r2SCAN+D3(BJ) run on SmYO2Br2 (Imma), ε_biax = +1% in the (001) plane, all other strains zero (remark: doubtful) finished: E_strain = 2.003 meV per atom
HSE06+D3(BJ) run on CaSb2S4 (R-3m) finished: electron band mass = 0.30 mₑ
WC run on MgHg3S4 (I-42m) finished: electron band mass = 0.06 mₑ
DFT-r2SCAN run on TaVNi6 (Cmmm), +1% uniaxial deformation along [100] finished: density of states N(E) averaged over approximately E_F ± 0.2 eV = 0.524 states/eV per atom, E_strain = 1.045 meV per atom, uniaxial tensile stress (negative in compression) = 3.051 GPa
DFT-r2SCAN run on Ba3Sc2Cu2O5Se2 (I4/mmm) finished: E_f = -2.63 eV per atom
DFT-r2SCAN run on Rb2PtO2 (Immm) finished: lowest optical phonon frequency at Γ (imaginary shown as negative) = 66.22 cm^-1, average high-frequency dielectric constant = 4.153, polarization-averaged long-wavelength refractive index = 2.038
PET-MAD-S 1.6 (machine-learned potential) run on ZnCN2 (R-3m) finished: atomic volume = 10.5 Å³ per atom; vs experimental value: ZnCN2 (I-42d): volume = 13.16 Å³/atom (293 K, diffraction)
PET-OMAD-S+D3(BJ) (machine-learned potential) run on NaLiZnS2 (P3m1) finished: atomic volume = 17.0 Å³ per atom
HISS run on TaNbSiC3 (P3m1) finished: density of states N(E) averaged over approximately E_F ± 0.2 eV = 0.306 states/eV per atom, isotropic shear modulus μ (Hill approximation) = 94.90 GPa, aggregate Young's modulus Y (VRH) = 249.8 GPa, C11 = 407.5 GPa, C12 = 130.9 GPa, C13 = 134.3 GPa
DFT-r2SCAN run on HfAgNiCu (Pmmm), on the lattice of HfRhNiCu finished: calculated band-gap energy = 0.00 eV
DFT-PBEsol run on Sc3CuO6 (P-1), +1.5% (010) biaxial strain finished: calculated minimum direct energy gap = 0.803 eV
DFT-r2SCAN run on Ta2Ga (I4/mmm) finished: resistivity–mean free path product in the basal plane = 13.35 10⁻¹⁶ Ω m², product of resistivity and electron mean free path along the c direction = 10.13 10⁻¹⁶ Ω m²
r2SCAN-L run on Zr2C (P-3m1) (remark: doubtful) finished: Fermi-surface average of v_F = 3.004 10⁵ m/s
rVV10 run on Hf3Te2 (I4/mmm) finished: density of states N(E) averaged over approximately E_F ± 0.2 eV = 0.560 states/eV per atom
DSH+SOC run on Sn2Ge2S3Te (Pm) finished: calculated band-gap energy = 0.40 eV
TASK run on Nb2MoCo (P4/mmm), +3.6% uniaxial strain along [001], other dimensions held finished: net magnetic moment μ = 0.34 μB per atom
DFT-r2SCAN run on KInO2 (P63/mmc) (remark: without LO-TO splitting) finished: highest phonon wavenumber at q = 0 (without LO–TO splitting) = 515 cm^-1
r2SCAN+D3(BJ)-ATM run on post-perovskite CaSnO3 finished: lowest optical phonon frequency at Γ (imaginary shown as negative) = 90.58 cm^-1, average high-frequency dielectric constant = 3.911, polarization-averaged long-wavelength refractive index = 1.978
BEEF-vdW run on MnP-type NiSi, +1.5% (001) biaxial strain finished: atomic volume = 12.5 Å³ per atom; vs experimental value: unstrained NiSi (Pnma): volume = 12.10 Å³/atom (diffraction)
r2SCAN+D3(BJ) run on IrPS (P213) finished: static relative permittivity = 15.5
TM run on MgAl2SnAs4 (I-42m) finished: electron band mass = 0.37 mₑ
r2SCAN+SOC run on MoPt (Pmma), applied [010]–[001] shear of +3.6% finished: density of states N(E) averaged over approximately E_F ± 0.2 eV = 0.666 states/eV per atom, Fermi-surface average of v_F = 3.811 10⁵ m/s, E_strain = 8.214 meV per atom, shear stress τ = 4.794 GPa
DFT (LDA) run on Pb3ZnSeTe3 (Pm) finished: E_f = -0.26 eV per atom
r2SCAN+SOC run on WRu3Al2 (P4/mmm), +1% (100) biaxial strain finished: density of states N(E) averaged over approximately E_F ± 0.2 eV = 0.495 states/eV per atom, mean in-plane stress (negative in compression) = 3.818 GPa
AM05 run on ScHfZn4 (P4/mmm) finished: E_f = -0.21 eV per atom
TM run on RbVCl6 (C2/m) finished: calculated minimum direct energy gap = 0.872 eV
DFT-r2SCAN run on BaSrBr2I2 (Imma) (remark: doubtful: the cell and its end members may not have kept one structure) finished: excess enthalpy over a mechanical mixture of P4/nmm BaBrI and P4/nmm SrBrI = 5.391 meV per atom
DFT-r2SCAN run on Ca2Zn3S5 (R3m) finished: D_calc = 3.076 g/cc, mean nearest-neighbour (NN) spacing = 2.423 angstrom, cell parameter a = 3.997 angstrom, unit-cell parameter c = 51.11 angstrom, mean Ca-site bond distance (CN = 4) = 2.644 angstrom
DFT-HSE06 run on Rb3TlCl4 (I4/mmm), -1.5% (100) biaxial strain finished: calculated band-gap energy = 4.71 eV
mBEEF run on C2Br4S2 (P21/c) finished: calculated band-gap energy = 2.83 eV
HSEsol run on Sr2IrRhIn4 (Amm2) finished: atomic volume = 23.3 Å³ per atom
DFT-PBEsol run on Mg2ZnP2 (P3m1) finished: calculated band-gap energy = 0.86 eV